First-principles data

When Mo3As2O12 (No. 14) is calculated with DFT-HSE06, the formation energy per atom is -1.62 eV/atom.
When CaCdSi2P4 (No. 5) is calculated with DFT-r2SCAN, the formation energy per atom is -0.48 eV/atom.
We ran r2SCANh on Na3LaO3 (sodium lanthanum oxide) (No. 221) and found that its formation energy per atom is -2.21 eV/atom.
When YMoN2 (yttrium molybdenum nitride) (No. 12) is calculated with DFT-r2SCAN, the formation energy per atom is -1.14 eV/atom.
When Nd3BiO6 (neodymium bismuth oxide) (No. 206) is calculated with DFT-r2SCAN, the formation energy per atom is -3.03 eV/atom.
We ran DFT-HSE06 on Cu2MgGeTe4 (No. 121) and found that its formation energy per atom is -0.40 eV/atom.
We ran DFT-PBEsol on intermetallic Y2AuGa3 (No. 156) and found that its formation energy per atom is -0.79 eV/atom.
We ran DFT-r2SCAN on La2Y2As3S (No. 65) and found that its formation energy per atom is -1.93 eV/atom.
When intermetallic CaPr2 (No. 139) is calculated with DFT-r2SCAN, the formation energy per atom is 0.03 eV/atom.
Measurements on CdAl2O4 (Fd-3m) find a formation enthalpy of -1917 kJ/mol, or -2.838 eV/atom (298 K, Kubaschewski's thermochemical tables). We ran DFT-r2SCAN on spinel CdAl2O4 (Fd-3m) and found that its formation energy per atom is -2.69 eV/atom.
When Sr2Ti6O11N2 (No. 12) is calculated with r2SCANh, the formation energy per atom is -3.11 eV/atom.
When intermetallic Ti2Ta3Mo4 (No. 139) is calculated with DFT-r2SCAN, the formation energy per atom is -0.10 eV/atom.